Calculated properties

According to LDA, ordered CdSe0.75Te0.25 in P3m1, trigonal ((0001) in-plane biaxial strain of +1.2%) has a volume of 29.2 Å³ per atom. At the PET-OMAD-S (machine-learned potential) level, Sb3As in R-3m, rhombohedral shows a volume of 27.7 Å³ per atom. At the LDA level, B4N3P in P-6m2, hexagonal shows a volume of 10.4 Å³ per atom. At the PET-OMat-S+D3(BJ) (machine-learned potential) level, beta-BiI (+1.5% uniaxial strain parallel to [100]) shows a volume of 39.6 Å³ per atom. In experiments on unstrained BiI (C2/m), the volume is 39.78 Å³/atom (diffraction). According to MACE-MPA-0 (machine-learned potential), Cr2Te3 in R-3, rhombohedral ((11-20) in-plane biaxial strain of +1%) has a volume of 26.1 Å³ per atom. In the lab, unstrained Cr2Te3 (P-31c) shows a volume of 24.27 Å³/atom (diffraction). According to PBE+U, ordered Zr0.5Ti0.5O2 in I-4m2, tetragonal has a volume of 13.3 Å³ per atom. At the MACE-MPA-0 (machine-learned potential) level, GaBSiO in P3m1 (at 10 GPa) (remark: doubtful: it relaxed to a cell whose proportions differ from the given one's by over 8%) shows a volume of 11.7 Å³ per atom. At the r²SCAN level, ZrWC2 in Pmm2, orthorhombic (-3% uniaxial strain parallel to [001]) shows a volume of 11.7 Å³ per atom. At the r²SCAN+D3(BJ)-ATM level, LiTaTeO6 in Imma shows a volume of 14.8 Å³ per atom. According to LDA, LiCuPbN2 in P-4m2 (at 12 GPa) has a volume of 11.5 Å³ per atom. According to GFN1-xTB (tight binding), CsCl-type PbSe has a volume of 22.7 Å³ per atom. When PbSe (Fm-3m) is measured, the volume is 28.67 Å³/atom (298 K, diffraction). According to r²SCAN+rVV10, NaBiHf2O6 in Fm-3m has a volume of 13.4 Å³ per atom. At the PBEsol level, ordered LiTa0.5Nb0.5O3 in C2/c, monoclinic shows a volume of 11.9 Å³ per atom. At the rigid-ion Morse (force field) level, ordered Mg0.5Zn0.5SnO3 in R3, rhombohedral ((0001) in-plane biaxial strain of -2.4%) shows a volume of 11.0 Å³ per atom. According to PBEsol, Cu2InAlO4 in P-3m1 has a volume of 11.7 Å³ per atom. According to SevenNet-l3i5 (machine-learned potential), InScO3 in P6_3/mmc, hexagonal has a volume of 13.3 Å³ per atom.